Simulation summary

## SnSi₆C₇ (R3m), (0001) in-plane biaxial strain of +1%
DFT-PBEsol results
V/N: 11.3 A^3/atom

## Sr₂ZrVO₆ (P4/mmm), (001) in-plane biaxial strain of +4.5%
PET-OMat-S (machine-learned potential) results
V/N: 14.0 A^3/atom

## CdHg₂Zn₃O₆ (Cm), (100) in-plane biaxial strain of +3%
PET-OMat-S (machine-learned potential) results
V/N: 15.3 A^3/atom

## B20 RhSn, +0.5% uniaxial strain parallel to [110]
DFT-PBEsol results
remark: doubtful: the pseudopotential, basis or grid may have caused an error
V/N: 17.8 A^3/atom
observed: unstrained RhSn (P213): volume 16.90 Å³/atom (diffraction)

## MgCdSn₂O₆ (R3)
DFT-PBE results
V/N: 12.6 A^3/atom

## Co (Im-3m)
DFT-PBE results
V/N: 11.2 A^3/atom
observed: Co (Fm-3m): volume 11.17 Å³/atom (diffraction)

## cubic lanthanum titanium trioxide (Pm3̄m)
DFT-PBEsol results
V/N: 11.9 A^3/atom
observed: volume 12.05 Å³/atom (diffraction)

## Pb₅Ge₂Si₅ (P3m1)
MACE-MPA-0 (machine-learned potential) results
V/N: 27.8 A^3/atom